BiSb in P4/mmm, started as P4/mmm by r²SCAN => V/N 32.1 Å³ per atom
ordered Sn0.25Ge0.625Si0.125 in C2, #5 by PBE+D3 => V/N 26.4 Å³ per atom
Na2SO4-V by r²SCAN+D4 => V/N 12.3 Å³ per atom [lab value: volume 12.67 Å³/atom (diffraction)]
cubic CdTe by LDA => V/N 33.6 Å³ per atom [lab value: volume 34.01 Å³/atom (diffraction)]
21R-SiC, +1.5% uniaxial strain along [1-100] by SevenNet-l3i5 (machine-learned potential) => V/N 10.6 Å³ per atom [lab value: unstrained SiC (P3m1): volume 10.33 Å³/atom (diffraction)]
VTi5O10 in Amm2, #38, +1% biaxial strain in the (001) plane by GGA-PBEsol => V/N 11.4 Å³ per atom
ordered GaAl0.5In0.5O3 in R3, #146 by GGA-PBE => V/N 10.4 Å³ per atom
FeBi2LuO6 in R-3, #148, at 20 GPa by CHGNet 0.3.0 (machine-learned potential) => V/N 12.1 Å³ per atom